orthorhombic V3GeN in Cmcm, at 7.5 GPa by PBEsol => density of states within about 0.2 eV of the Fermi energy 0.719 states/eV per atom
KLaRu2O6 in P4/mmm, +2.4% shear strain between [110] and [001] by AM05 => density of states within about 0.2 eV of the Fermi energy 0.702 states/eV per atom
K2ZrMoO6 in P4/mmm, at 4 GPa by PBEsol => density of states within about 0.2 eV of the Fermi energy 0.113 states/eV per atom
tetragonal AgBiGe2P4 in I-4, +2% biaxial strain in the (001) plane, other dimensions held by PBE => density of states within about 0.2 eV of the Fermi energy 0.140 states/eV per atom, energy relative to the unstrained structure 7.819 meV per atom, average of the two in-plane principal stresses (tension taken as positive) 2.594 GPa
cubic AgCu2Sn in F-43m, at 16 GPa by PBEsol => density of states within about 0.2 eV of the Fermi energy 0.196 states/eV per atom, avg. Fermi velocity v_F 13.26 10⁵ m/s
white tin (Sn) by PBE+D3(BJ) => density of states within about 0.2 eV of the Fermi energy 0.469 states/eV per atom, avg. Fermi velocity v_F 12.87 10⁵ m/s
tetragonal Sc2PCl3 in P4/mmm, +3% uniaxial strain along [110], other dimensions held by PBEsol => density of states within about 0.2 eV of the Fermi energy 0.327 states/eV per atom, energy relative to the unstrained structure 6.915 meV per atom, uniaxial stress (+ tensile, − compressive) 3.450 GPa
PtFe3 in R-3m by PBEsol => density of states within about 0.2 eV of the Fermi energy 0.922 states/eV per atom, avg. Fermi velocity v_F 3.030 10⁵ m/s, spin polarization near the Fermi level -52.71 %, maximum local spin moment 2.716 Bohr magnetons [experimental value: PtFe3 (Pm-3m): ordered moment 2.7 μB (for Fe)]
monoclinic IrNi3Si4 in Pm by WC => density of states within about 0.2 eV of the Fermi energy 0.269 states/eV per atom
rock-salt TaC, at 3 GPa by PBEsol => density of states within about 0.2 eV of the Fermi energy 0.310 states/eV per atom, avg. Fermi velocity v_F 9.664 10⁵ m/s, Young's modulus (Voigt–Reuss–Hill average) 580.0 GPa, C11 809.9 GPa, C12 133.0 GPa, C44 184.3 GPa [experimental value: TaC (B1, Fm-3m) at ambient pressure: C11 595 GPa (single crystal, ultrasonics), C12 150 GPa (single crystal, neutron data), C44 153 GPa (single crystal, ultrasonics); TaC (Fm-3m) at ambient pressure: Young's modulus 487 GPa (nanoindentation)]
monoclinic Si4GeSn3 in Cm, +2.4% biaxial strain in the (001) plane by WC => density of states within about 0.2 eV of the Fermi energy 0.050 states/eV per atom
orthorhombic TiWSi4 in Amm2, +0.8% biaxial strain in the (001) plane by PBE => density of states within about 0.2 eV of the Fermi energy 0.546 states/eV per atom, energy relative to the unstrained structure 1.415 meV per atom, average of the two in-plane principal stresses (tension taken as positive) 2.320 GPa